First-principles data

When WSSe in P-6m2 is calculated with revPBE, the calculated energy band gap is 0.85 eV. In the lab, WSSe (P3m1) shows an optical gap of 1.9 eV (film, 1 layer, 0 K, photoluminescence).
When copper(II) telluride (CuTe) in Fm-3m is calculated with rSCAN, the volume per atom is 20.3 Å³/atom. Experiment gives CuTe (Pmmn) a volume of 22.45 Å³/atom (diffraction).
When AlInN2 in Amm2 is calculated with PBE+D4 (remark: doubtful: it includes the strain energy of another functional's geometry), the formation energy from the elements is -0.25 eV/atom.
When Pd2SiGe in P2_1 is calculated with DFT (PBE), the d_min(Pd–first shell) is 2.447 Å.
When AuH4CoO4 in P-1 is calculated with rVV10, the magnetic moment is 0.18 Bohr magnetons per atom.
When indium(III) phosphide (InP) in R-3m (at 12 GPa) is calculated with HSE06@PBE, the calculated min. direct gap is 1.665 eV. In experiments on InP (zinc blende, F-43m) at ambient pressure, the band gap is 1.34 eV (300 K).
We ran DFT (PBEsol) on AgCu2In in F-43m and found that its formation energy from the elements is 0.06 eV/atom.
When potassium aluminium molybdate (KAlMo2O8) in P-3m1 (+2.4% biaxial strain parallel to (0001)) is calculated with DFT-LDA (remark: doubtful), the me* is 3.89 m_e.